Computed values

At the r²SCAN+rVV10 level, Mg2MnPBr3 (P-3m1) shows a max. atomic moment of 3.71 μ_B, a magnetization of 0.00 T and an E(lowest non-FM order) − E(FM) of -423 meV per magnetic atom.

According to r2SCAN meta-GGA, La3MnN4H (I4/mcm) has a max. atomic moment of 2.02 μ_B, a magnetization of 0.00 T and an E(lowest non-FM order) − E(FM) of -112 meV per magnetic atom.

At the r2SCAN meta-GGA level, Li11N4 (P-6m2) shows a max. atomic moment of 0.35 μ_B, a magnetization of 0.07 T, a magnitude of the spin polarization at the Fermi level of 100 % and an E(lowest non-FM order) − E(FM) of 6 meV per magnetic atom.

According to r²SCAN+rVV10, V2Te2I (P3m1) (remark: the magnetic order is undecided) has a max. atomic moment of 2.64 μ_B, a magnetization of 0.42 T, a magnitude of the spin polarization at the Fermi level of 100 % and an E(lowest non-FM order) − E(FM) of 2 meV per magnetic atom.

According to DFT (PBE), KCr5Te8 (C2/m) has a max. atomic moment of 2.96 μ_B, a magnetization of 0.09 T, a magnitude of the spin polarization at the Fermi level of 85 % and an E(lowest non-FM order) − E(FM) of -5 meV per magnetic atom.

At the r²SCAN+U level, Ra2MnCl6 (P-3m1) shows a max. atomic moment of 4.47 μ_B, a magnetization of 0.00 T and an E(lowest non-FM order) − E(FM) of -1.4 meV per magnetic atom.

At the r²SCAN+U level, NaV2Br6 (Fdd2) shows a max. atomic moment of 2.53 μ_B, a magnetization of 0.23 T and an E(lowest non-FM order) − E(FM) of 9.2 meV per magnetic atom.

At the DFT (PBE) level, UPd2Si2 (I4/mmm) shows a max. atomic moment of 1.97 μ_B, a magnetization of 0.00 T, a magnitude of the spin polarization at the Fermi level of 0.0 % and an E(lowest non-FM order) − E(FM) of -31 meV per magnetic atom. When it is measured, the ordered moment is 1.96 μB (powder, for U, 4.2 K, neutron diffraction).

At the r2SCAN meta-GGA level, Cu3V4S8 (Cm) (remark: the magnetic order is undecided) shows a max. atomic moment of 1.59 μ_B and a magnetization of 0.00 T.

At the r2SCAN meta-GGA level, SrMnN2 (I-42d) shows a max. atomic moment of 2.50 μ_B, a magnetization of 0.62 T, a magnitude of the spin polarization at the Fermi level of 100 % and an E(lowest non-FM order) − E(FM) of 10 meV per magnetic atom.

At the r2SCAN meta-GGA level, SrRuH3 (Pm-3m) shows a max. atomic moment of 0.48 μ_B, a magnetization of 0.18 T, a magnitude of the spin polarization at the Fermi level of 31 % and an E(lowest non-FM order) − E(FM) of 1 meV per magnetic atom.

According to r²SCAN+rVV10, Cs5V2As4 (I222) (remark: the magnetic order is undecided) has a max. atomic moment of 1.72 μ_B, a magnetization of 0.08 T and an E(lowest non-FM order) − E(FM) of 2 meV per magnetic atom.